Calculated properties

CaC2-type gadolinium dicarbide by GGA-PBEsol => ΔHf -0.19 eV per atom; vs expt.: formation enthalpy -101.2 kJ/mol (298 K, solid-state galvanic cell)
O'3-sodium nickel oxide by r²SCANh => unit-cell parameter a 5.318 angstrom, unit-cell parameter b 2.807 angstrom, unit-cell parameter c 5.553 angstrom, beta 110.87 °; vs expt.: a = 5.321, b = 2.844, c = 5.582 Å (powder diffraction, on the paper's own axes)